DFT results

Zr2HfN3 (zirconium hafnium nitride) (space group #164)
functional: PBEsol
bulk modulus: 273 GPa

CuGaSe2 (copper gallium selenide) (space group #194), (0001)-plane biaxial strain: -3%
functional: MACE-MPA-0 (machine-learned potential)
volume: 22 Å³ per atom
experimental value: unstrained CuGaSe2 (I-42d): volume = 21.76 Å³/atom (293 K, diffraction)

GeSi2O6 (space group #5)
functional: SevenNet-l3i5 (machine-learned potential)
volume: 14 Å³ per atom

Ba3SrNb2O9 (space group P-3m1), +4.5% shear strain between [1-100] and [11-20]
functional: PBE
energy relative to the unstrained cell: 6.000 meV/atom
shear stress: 2.638 GPa

Hf2NbTiO8 (hafnium niobium titanium oxide) (space group #111)
functional: r2SCAN
remark: doubtful: the run may have ended in a false, metastable or unconverged electronic or spin state
net moment: 0.0 μB per atom

Rh2O3(II)-type Ga2O3, biaxially strained by +2.4% in the (001) plane, cell otherwise fixed
functional: PBEsol
mean electron mass: 0.18 electron masses
experimental value: unstrained Ga2O3 (β, C2/m): electron mass = 0.28 m_e

ReZrS2Te2 (space group #187)
functional: PBE
net moment: 0.0 μB per atom

Mo (space group Im-3m)
functional: r2SCAN
volume: 16 Å³ per atom
experimental value: volume = 15.59 Å³/atom (diffraction)

TiMo3N4 (space group P-3m1), -2% biaxial strain in the (0001) plane
functional: LDA
calculated band gap: 0.0 eV

Pt3Ni3P2 (platinum nickel phosphide) (space group #115)
functional: vdW-DF-C09
volume: 13 Å³ per atom

ZrTaGe2 (space group Pmm2)
functional: PW91
density of states within about 0.2 eV of the Fermi level: 0.493 states/eV per atom
mean Fermi velocity: 5.452 10⁵ m/s

19H-SiC (space group #156), (0001)-plane biaxial strain: +2.4%
functional: PBE
strain normal to the (0001) plane: -0.428 %